ordered Cd$_{0.125}$Zn$_{0.875}$S (space group #216) by DFT-r2SCAN => E$_{form}$ -0.94 eV per atom
ZnNiGeO4 (space group P4122) by r2SCAN+U => E$_{form}$ -1.69 eV per atom
GaSiSe (space group R-3m) by DFT-PBEsol => E$_{form}$ -0.36 eV per atom
hcp Cd by r2SCAN+rVV10 => E$_{form}$ 0.00 eV per atom; vs measured: Cd (α): formation enthalpy = -0.14 kcal/mol
Ti7Nb(CO3)16 (space group P-1) by r2SCANh => E$_{form}$ -1.96 eV per atom
CuSn$_{12}$Si$_{16}$P$_3$ (space group #1) by DFT-r2SCAN => E$_{form}$ 0.13 eV per atom
Au$_3$SnBi$_2$ (space group #63) by r2SCAN+rVV10 => E$_{form}$ -0.05 eV per atom
Pt6Cu5In (space group C2/m) by DFT-r2SCAN => E$_{form}$ -0.23 eV per atom
Bi7Ru16SbO48 (space group P-31m) by DFT-r2SCAN => E$_{form}$ -1.16 eV per atom
PtTe$_2$ (space group #164) by r2SCAN+rVV10 => E$_{form}$ -0.43 eV per atom; vs measured: formation enthalpy = -81 kJ/mol, or -0.28 eV/atom (powder, 298.15 K, calorimetry)
Y3TaO4Br6 (space group P63/m), no spin by r2SCAN+rVV10 => E$_{form}$ -2.72 eV per atom
orthorhombic CaTiO$_3$ by r2SCAN+U+rVV10 => E$_{form}$ -3.47 eV per atom; vs measured: formation enthalpy = -1660.6 kJ/mol (298 K)